Simulation summary

We ran rev-vdW-DF2 on ZrTe2Se in #11 and found that its volume per atom is 27.5 Å³ per atom.
When RhRuLa2Ge2 in #115 is calculated with DFT (r2SCAN), the volume per atom is 22.1 Å³ per atom.
When Ti4Sb2H in I4/mmm is calculated with r2SCAN+rVV10, the volume per atom is 16.2 Å³ per atom.
When LiAl3Ti2O9 in P-3 is calculated with DFT (r2SCAN), the volume per atom is 9.3 Å³ per atom.
We ran r2SCAN+rVV10 on HfLu2O4I2 in #139 and found that its volume per atom is 18.3 Å³ per atom.
We ran DFT (r2SCAN) on orthorhombic bismuth metasilicate in #36 and found that its volume per atom is 14.0 Å³ per atom.
When Cu2HfP2 in #164 is calculated with DFT (r2SCAN), the volume per atom is 15.2 Å³ per atom.
We ran r2SCAN+D4 on As2Se in Cmcm and found that its volume per atom is 27.0 Å³ per atom.
When LiOH·H2O in #12 is calculated with rev-vdW-DF2, the volume per atom is 7.6 Å³ per atom. As measured, it has a volume of 7.59 Å³/atom (diffraction).
We ran DFT (r2SCAN) on TbW2Si2C in P4/mmm and found that its volume per atom is 15.6 Å³ per atom.
We ran DFT (r2SCAN) on Cu2HfGeS4 in Cm and found that its volume per atom is 18.4 Å³ per atom.
When CrB-type calcium monosilicide is calculated with r2SCAN+rVV10, the volume per atom is 23.5 Å³ per atom. In the lab, it shows a volume of 24.22 Å³/atom (diffraction).
When TlCaF3 in R3c is calculated with DFT (r2SCAN), the volume per atom is 17.5 Å³ per atom.
When melilite-type Be2Y2SiO7 is calculated with DFT (r2SCAN), the volume per atom is 10.5 Å³ per atom. Experiment gives it a volume of 10.50 Å³/atom (diffraction).
We ran DFT (r2SCAN) on ZrPbLi2F8 in #82 and found that its volume per atom is 12.5 Å³ per atom.
We ran DFT (r2SCAN) on Ni4MnAs2 in #113 and found that its volume per atom is 13.0 Å³ per atom.
We ran DFT (r2SCAN) on CaInCl3 in Cmcm and found that its volume per atom is 28.6 Å³ per atom.
When europium hydride bromide in #129 is calculated with DFT (r2SCAN), the volume per atom is 20.8 Å³ per atom.
When Zr11Te8 in #12 is calculated with r2SCAN+rVV10, the volume per atom is 26.8 Å³ per atom.
When 2H-CuScO2 in P63/mmc is calculated with DFT (r2SCAN), the volume per atom is 12.7 Å³ per atom. Experimentally, CuScO2 (P63/mmc) has a volume of 12.79 Å³/atom (250 K, diffraction).
We ran DFT (r2SCAN) on BaHfCo4P4 in P4/mmm and found that its volume per atom is 15.1 Å³ per atom.
We ran DFT (r2SCAN) on Al2SrGeO6 in #2 and found that its volume per atom is 11.5 Å³ per atom.
When L10 silver antimony ditelluride is calculated with r2SCAN+rVV10, the volume per atom is 27.7 Å³ per atom. In experiments on it, the volume is 27.91 Å³/atom (293 K, diffraction).
When perovskite potassium trifluoromagnesate is calculated with r2SCAN+rVV10, the volume per atom is 12.4 Å³ per atom. In experiments on it, the volume is 12.67 Å³/atom (diffraction).